Task: estimate the r²SCAN result for Sr2CuRhO6 (space group I4/m).
Answer: T_C 343 K and θ_CW 307 K

Q: What does r2SCAN+U give for Gd2Mo2O7 (space group I41/a)?
A: The T_C is 146 K.
In experiments on Gd2Mo2O7 (pyrochlore, Fd-3m), the Curie temperature is 83 K (Mo sublattice ordering, 160Gd-substituted sample, neutron diffraction).

Task: estimate the r²SCAN result for Sc6Co2In (space group Immm).
Answer: T_C 61 K and bandwidth of the spin-wave dispersion 288 meV

Q: What does r²SCAN give for Ba2IrO4 (space group I41/acd)?
A: The T_C is 94 K, the bandwidth of the spin-wave dispersion is 604 meV, the magnon stiffness is 129 meV Å² and the micromagnetic exchange stiffness is 0.45 pJ/m.

Q: What does r²SCAN give for rutile MoO2 (space group P42/mnm)?
A: The T_C is 488 K, the magnon stiffness is 142 meV Å² and the micromagnetic exchange stiffness is 3.3 pJ/m.

Task: estimate the r²SCAN result for CoMnAlO4 (space group P4122).
Answer: T_C 139 K, T_MFA 213 K, θ_CW -296 K, bandwidth of the spin-wave dispersion 41 meV, magnon stiffness 335 meV Å² and micromagnetic exchange stiffness 1.9 pJ/m

Task: estimate the r²SCAN result for CoMnO3 (space group C2/m).
Answer: T_C 330 K, T_MFA 532 K and bandwidth of the spin-wave dispersion 109 meV
As measured, CoMnO3 (R-3) has a Curie temperature of 391 K.

Q: What does r²SCAN give for YMgNi4 (space group F-43m)?
A: The T_C is 37 K, the T_MFA is 50 K, the θ_CW is 50 K and the bandwidth of the spin-wave dispersion is 286 meV.